Simulation summary

r²SCAN run on monoclinic ScPS2 (Cm) finished: lowest Γ-point phonon frequency excluding acoustic modes (imaginary reported as negative) = 94.28 cm-1, direction-averaged optical dielectric constant = 6.260, zero-frequency electronic refractive index (directional average) = 2.502
LDA run on Ba6In2ON (Fm-3m) finished: polycrystalline transverse sound velocity = 1.790 km s⁻¹, θD from the mean sound velocity = 188.4 K
GGA-PBEsol run on hexagonal Ti6ZnTe2 (P-62m) (remark: doubtful) finished: basal-plane resistivity due to electron-phonon scattering at 300 K = 193.8 μΩ·cm, phonon-limited electrical resistivity ρc at 300 K = 103.1 μΩ·cm, λe-ph = 0.390, mean free path of electrons at 300 K = 2.788 nm
r²SCAN run on tetragonal ordered HgS0.5Se0.5 (P-4m2) (remark: without LO-TO splitting) finished: ω_max(Γ) = 252 cm-1
HSE run on L21 NbCo2Sn finished: atomic volume = 14.7 Å3/atom; vs lab value: volume = 14.56 Å³/atom (diffraction)
LC-ωPBE run on NaCdP (P4/nmm) finished: calculated E_gap = 5.59 eV
EAM (force field) run on L10 AuCu (P4/mmm), uniaxial [100] strain of -2% finished: lowest Γ-point phonon frequency excluding acoustic modes (imaginary reported as negative) = 141.8 cm-1
TASK run on rock-salt YN (Fm-3m) finished: calculated lowest direct bandgap = 1.481 eV; vs lab value: smallest direct gap = 1.45 eV (powder, optical absorption edge)
r²SCAN run on gamma-MoC (P-6m2), +2% biaxial strain in the (10-10) plane finished: atomic volume = 10.6 Å3/atom
rVV10 run on LaH2Br (R-3m) finished: atomic volume = 18.8 Å3/atom
GAM run on monoclinic ordered In0.5Ga0.5Se (C2/c) finished: atomic volume = 32.9 Å3/atom
LDA run on tetragonal VB (I41/amd) (remark: doubtful: it includes the strain energy of another functional's geometry) finished: formation enthalpy = -0.89 eV atom⁻¹; vs lab value: VB (Cmcm): formation enthalpy = -138.49 kJ/mol (298 K)